We ran DFT-HSE06 on ordered Sn0.8Ge0.2Te (space group I4) and found that its calculated width of the largest electronic gap close to E_F is 0.948 eV and its calculated energy separation between the highest filled and lowest empty states is 0.948 eV.
When Al incorporated on the Ga sublattice (AlGa) (site 3 of 4) in In2Ga2P3As (space group P1) (1-in-8 replacement) is calculated with DFT-r2SCAN, the calculated width of the largest electronic gap close to E_F is 0.865 eV and the calculated energy separation between the highest filled and lowest empty states is 0.865 eV.
We ran r2SCAN-L on In incorporated on the Ag sublattice (InAg) (site 1 of 2) in Ag3PS4 (space group Pmn21) (1-in-12 replacement) and found that its calculated width of the largest electronic gap close to E_F is 1.671 eV and its calculated energy separation between the highest filled and lowest empty states is 1.671 eV. Experimentally, undoped Ag3PS4 (Pmn21) has a band gap of 2.43 eV (powder, diffuse reflectance).
When a neutral Cd-site vacancy (VCd) (site 1 of 2) in Mg3Cd3Zn2O8 (space group Amm2) (32-atom simulation cell) is calculated with SOGGA11-X, the calculated width of the largest electronic gap close to E_F is 2.269 eV and the calculated energy separation between the highest filled and lowest empty states is 0.000 eV.
We ran vdW-DF-C09 on IrSnSe (space group P21/c) and found that its calculated width of the largest electronic gap close to E_F is 0.481 eV and its calculated energy separation between the highest filled and lowest empty states is 0.481 eV.
When Sb incorporated on the Se sublattice (SbSe) (site 2 of 2) in Mo2SSe2Te (space group R3m) (1-in-8 replacement) is calculated with DFT-HSE06, the calculated width of the largest electronic gap close to E_F is 0.336 eV and the calculated energy separation between the highest filled and lowest empty states is 0.000 eV.
We ran DFT-PBEsol on a neutral Ba-site vacancy (VBa) in Ba2LaFeO6 (space group Fm-3m) (30-atom simulation cell) (remark: not the ground state) and found that its calculated width of the largest electronic gap close to E_F is 0.467 eV and its calculated energy separation between the highest filled and lowest empty states is 0.000 eV.
We ran DFT-PBEsol on a neutral Se vacancy (4-fold site) in Tl2Cu2HfSe4 (space group C2/m) (27-atom cell) and found that its calculated width of the largest electronic gap close to E_F is 0.601 eV and its calculated energy separation between the highest filled and lowest empty states is 0.601 eV.